{"formula": "Cs3Cl2", "sg": "R-3m", "xc": "r2SCAN+rVV10", "average volume per atom [Å3/atom]": 54.2}
{"formula": "orthorhombic LiCuMnS2", "sg": "Fdd2", "xc": "r2SCAN meta-GGA", "average volume per atom [Å3/atom]": 17.7}
{"formula": "K2BaMnV2O8", "sg": "P-3m1", "experiment": "volume = 15.02 Å³/atom (293 K, diffraction)", "xc": "r2SCAN+U", "average volume per atom [Å3/atom]": 14.8}
{"formula": "tetragonal Th2In", "sg": "I4/mcm", "xc": "r2SCAN meta-GGA", "average volume per atom [Å3/atom]": 30.8}
{"formula": "rhombohedral AlCrCl6", "sg": "R3", "xc": "r2SCAN+U", "average volume per atom [Å3/atom]": 23.5}
{"formula": "triclinic MnTaF6", "sg": "P-1", "xc": "r2SCAN+U", "average volume per atom [Å3/atom]": 14.8}
{"formula": "Cs2Ta3I5Cl4", "sg": "C2/m", "xc": "rev-vdW-DF2", "average volume per atom [Å3/atom]": 35.0}
{"formula": "Pt2SiS4", "sg": "P4/nmm", "xc": "r2SCAN+rVV10", "average volume per atom [Å3/atom]": 22.3}
{"formula": "tetragonal CsGaSnTe4", "sg": "P4/nbm", "xc": "r2SCAN+rVV10", "average volume per atom [Å3/atom]": 40.9}
{"formula": "RhPdAg2Cd4", "sg": "P4/mmm", "xc": "r2SCAN+rVV10", "average volume per atom [Å3/atom]": 17.4}
{"formula": "monoclinic Ni3O5", "sg": "C2/c", "xc": "GGA-PBE", "average volume per atom [Å3/atom]": 9.3}
{"formula": "rhombohedral ZrV2O7", "sg": "R-3m", "xc": "r2SCAN+U", "average volume per atom [Å3/atom]": 19.8}
{"formula": "orthorhombic YNiGa", "sg": "Pnma", "xc": "r2SCAN meta-GGA", "average volume per atom [Å3/atom]": 17.8}
{"formula": "Na3Cr4O12", "sg": "C2", "xc": "r2SCAN+U", "average volume per atom [Å3/atom]": 14.4}
{"formula": "triclinic MnHfTa2O6", "sg": "P1", "xc": "GGA-PBE", "average volume per atom [Å3/atom]": 11.8}
{"formula": "orthorhombic Co(OH)2F", "sg": "P2_12_12_1", "xc": "r2SCAN+U+rVV10", "average volume per atom [Å3/atom]": 7.2}
{"formula": "cubic Cs2AgRuCl6", "sg": "Fm-3m", "xc": "r2SCAN+rVV10", "average volume per atom [Å3/atom]": 26.1}
{"formula": "monoclinic NaNiF4", "sg": "P2_1/c", "xc": "r2SCAN+rVV10", "average volume per atom [Å3/atom]": 11.6}
{"formula": "orthorhombic Ni3SnSi2", "sg": "Cmc2_1", "xc": "r2SCAN meta-GGA", "average volume per atom [Å3/atom]": 13.8}
{"formula": "rhombohedral Ba2SbCl", "sg": "R-3m", "xc": "r2SCAN+rVV10", "average volume per atom [Å3/atom]": 38.9}
{"formula": "NaMnSbO3", "sg": "P-1", "xc": "r2SCAN+U", "average volume per atom [Å3/atom]": 15.3}
{"formula": "GdMg6Rh3", "sg": "P6/mmm", "xc": "r2SCAN meta-GGA", "average volume per atom [Å3/atom]": 19.0}
{"formula": "rhombohedral FeRh3PdAl3", "sg": "R-3m", "xc": "r2SCAN meta-GGA", "average volume per atom [Å3/atom]": 13.4}
{"formula": "orthorhombic K2NaLaP2", "sg": "Ibam", "xc": "r2SCAN meta-GGA", "average volume per atom [Å3/atom]": 32.6}